CdRhCo2C (P4/mmm); PBEsol+SOC; net magnetic moment μ: 0.21 μB per atom
rhombohedral Ba2SrLu4O9 (R32), at 10 GPa; PET-OMat-S (machine-learned potential); mean atomic volume: 14.9 Å³/atom
body-centered cubic Zr; r²SCAN+SOC; mean atomic volume: 23.0 Å³/atom; vs experimental value: volume 23.72 Å³/atom (diffraction)
tetragonal RbAgC2 (P42/mmc), on the lattice of CsAgC2; DFT-LDA (remark: doubtful: it relaxed to a cell whose proportions differ from the given one's by over 8%); hole eff. mass (directional harmonic avg.): 1.076 m0
EuNiCu2 (R3m); GGA-PBEsol; N(E) within ~0.2 eV of EF: 2.516 states/eV per atom; mean magnitude of the group velocity on the Fermi surface: 0.970 10⁵ m/s; spin polarization P close to the Fermi level: 82.40 %; largest local spin magnetic moment μ_spin: 6.507 Bohr magnetons
NbAg2 (P6/mmm), +2.25% shear strain between [0001] and [1-100]; HSE06 hybrid DFT; N(E) within ~0.2 eV of EF: 0.208 states/eV per atom; mean magnitude of the group velocity on the Fermi surface: 6.512 10⁵ m/s; elastic strain energy: 1.122 meV/atom; shearing stress: 0.905 GPa
hexagonal ZrAgGa (P-62m); DFT-LDA; mean atomic volume: 17.6 Å³/atom
AlB4Sb3As2 (R3m), +2.25% uniaxial strain along [11-20]; GGA-PBEsol (remark: doubtful: the cells may differ in a second way, such as a distortion that only some of them made, so their differences needn't come from the stated change); N(E) within ~0.2 eV of EF: 0.245 states/eV per atom; elastic strain energy: 3.462 meV/atom; tension-positive uniaxial stress: 3.304 GPa
monoclinic PtNb2S4Se2 (C2/m), +2.4% biaxial strain in the (010) plane, other dimensions held; r²SCAN+D3(BJ); N(E) within ~0.2 eV of EF: 0.173 states/eV per atom; elastic strain energy: 8.694 meV/atom; average of the two in-plane principal stresses (tension taken as positive): 2.681 GPa
monoclinic Y4N2STe2 (C2/m); PET-MAD-S 1.6 (machine-learned potential); GH: 35.16 GPa; E_VRH: 88.63 GPa; isotropic Poisson ratio (VRH): 0.260; polycrystalline longitudinal sound velocity: 4.609 km s⁻¹; S-wave velocity of the polycrystalline material: 2.623 km s⁻¹; ΘD (elastic): 300.0 K
monoclinic SiTe (C2), -0.5% uniaxial strain along [100]; rVV10; calculated band gap: 0.15 eV; vs experimental value: unstrained SiTe (amorphous): optical gap 1.24 eV (mobility edge to mobility edge transition, pump-probe reflectivity)
tetragonal Sr2Lu2O5 (P4/mmm); GGA-PBEsol (remark: doubtful); hole eff. mass (directional harmonic avg.): 1.528 m0
TaMn2S6 (C2/m), no spin; vdW-DF-cx (remark: doubtful: it includes the strain energy of another functional's geometry); ΔE vs. FM start: 335.9 meV per Mn atom
orthorhombic BaCu2SnS4 (I222); GGA-PBEsol; mean atomic volume: 23.2 Å³/atom
orthorhombic In5AlSb6 (C222); PET-MAD-S 1.6 (machine-learned potential); ΘD (elastic): 202.7 K
CO2-III; r²SCAN+D3(BJ); calculated band gap: 7.30 eV
trigonal CoNiCl6 (P-31m), +2% uniaxial strain along [0001]; rev-vdW-DF2; spin polarization P close to the Fermi level: 97.91 %; largest local spin magnetic moment μ_spin: 0.750 Bohr magnetons; elastic strain energy: 2.030 meV/atom; tension-positive uniaxial stress: 1.796 GPa
rhombohedral In2O3, +6.75% shear strain between [1-100] and [11-20]; GGA-PBEsol; conduction-band effective mass: 0.15 m0; vs experimental value: unstrained In2O3 (cubic, Ia-3): electron mass 0.3 m_e
monoclinic Gd4PdO7 (C2/m); SevenNet-0 (machine-learned potential); GH: 43.21 GPa; E_VRH: 115.8 GPa; isotropic Poisson ratio (VRH): 0.341; polycrystalline longitudinal sound velocity: 4.642 km s⁻¹; S-wave velocity of the polycrystalline material: 2.283 km s⁻¹; ΘD (elastic): 315.6 K
tetragonal Y2CoNi4Si3 (P-4m2); PBEsol+DMFT; largest local d moment surviving at long times in the paramagnet: 1.083 Bohr magnetons; largest equal-time local magnetic moment of any d shell: 1.665 Bohr magnetons; mass enhancement factor: 2.163
trigonal Ag2Cu7Sn3 (P3m1); TM (remark: doubtful: it includes the strain energy of another functional's geometry); ΔHf: 0.04 eV/atom
B2 W0.5Mo0.5 (Pm-3m), +1% biaxial strain in the (001) plane; SevenNet-0 (machine-learned potential); minimum optical phonon frequency ω_min at the Γ point (imaginary modes negative): 96.96 cm-1
Ta3W2Mo (Cmmm); r2SCAN meta-GGA; N(E) within ~0.4 eV of EF: 0.723 states/eV per atom
monoclinic AlIn3Ga4As6Sb2 (Pm); PET-OMAD-S (machine-learned potential); incompressibility: 55 GPa